r2SCAN+rVV10 run on NaGeSbO5 [C2/c] finished: cell volume per atom = 12.2 Å3/atom; vs experiment: volume = 12.21 Å³/atom (diffraction)
DFT-r2SCAN run on Y3In5(010) surface [Cmcm] finished: work function = 4.06 eV
DFT-r2SCAN run on ordered Ga0.25Al0.75N [Pm] finished: shallow-donor binding energy in the hydrogenic effective-mass approximation = 60.3 meV, effective donor Bohr radius aD = 13.9 angstrom, static relative permittivity εr screening a point charge = 8.5
DFT-r2SCAN run on PtZnSn [F-43m] finished: bulk modulus B = 122 GPa
DFT-r2SCAN run on barium hexagallate (BaGa12O19) [P63/mmc] finished: calculated density = 6.33 g/cm3, cohesion energy = 4.99 eV/atom
G0W0@r2SCAN (with r2SCAN's spin-orbit coupling added) run on BiZnO3 [R3] finished: smallest direct bandgap in single-shot GW (G₀W₀) with spin–orbit effects = 2.26 eV, calculated offset of the smallest direct gap above the band gap in G0W0 with SOC = 0.72 eV
DFT-r2SCAN run on BaPd3Zn2(30-31) surface [P6/mmm] finished: work function = 3.38 eV
the study of adsorption in HSE06 (starting from r2SCAN's structures) run on Pd2Se(111) surface [Pnma] finished: energy of carbon adsorption with the Heyd–Scuseria–Ernzerhof (HSE06) functional = 2.878 eV
DFT-r2SCAN run on alpha-NaFeO2-type SrHfN2 [R-3m], (10-14) surface finished: surface energy per unit area = 0.81 J/m²
HSE06+D3 run on Hg4BeSe5 [I-4] finished: cell volume per atom = 25.2 Å3/atom
DFT-r2SCAN run on Sc5Ge3 [P63/mcm], treated as non-magnetic finished: formation energy per atom = -0.92 eV/atom
DFT-r2SCAN run on Ti3Mo3B4(131) surface [Amm2] finished: surface energy per unit area = 3.13 J/m²
DFT-r2SCAN run on ScZr3O [Pm-3m], carbon at an interstitial site finished: binding energy Eb of one inserted C atom = 1.71 eV, ΔV_rel(C_i) = 7.8 Å³, total magnetic moment of the cell with one extra C atom relative to the pristine cell = 0.00 μB
r2SCAN+U run on Ca2MnF6 [P42/mnm] finished: calculated density = 3.08 g/cm3, energy relative to competing phases = 60 meV atom⁻¹
DFT-r2SCAN run on YIn2Pb [P4/mmm] finished: mean energy for a set of vacant lattice sites = 0.59 eV
r2SCAN+rVV10 run on TeSe3O [P1] finished: calculated band gap = 1.36 eV
DFT-HSE06 run on praseodymium gallate (PrGaO3) [Pnma] (remark: 4f levels left out) finished: calculated minimum vertical gap between the valence and conduction bands = 5.56 eV
r2SCAN+rVV10 run on CdSc2O4 [Fd-3m] finished: formation energy per atom = -3.16 eV/atom
the study of doping limits (r2SCAN, against HSE06's band edges) run on Cu2HgGeTeS3 [Cm] finished: n-type doping limit below the conduction band minimum = 0.20 eV, p-type doping limit relative to the valence band maximum = -0.02 eV
r2SCAN, against HSE06's band edges run on Sn3GeO5 [P21], interstitial Ni finished: donor depth below Ec = 1.27 eV, acceptor energy level EA measured from the top of the valence band = 1.17 eV, deepest defect level measured from the nearest band edge = 1.16 eV
r2SCAN+rVV10 run on tin tetraiodide (SnI4) [P21/c] finished: lattice energy (E_latt) = 84.1 kJ/mol
DFT-r2SCAN run on Hf2Zr8MnSb5 [I422], (101) surface finished: surface energy per unit area = 1.52 J/m²
DFT-HSE06 run on Pr3Si2S8I [C2/c] (remark: 4f levels left out) finished: calculated minimum vertical gap between the valence and conduction bands = 3.53 eV, calculated band-gap energy (incl. SOC) = 3.43 eV
r2SCAN+rVV10 run on Ba2Ca2Bi3 [C2/m] finished: cell volume per atom = 40.2 Å3/atom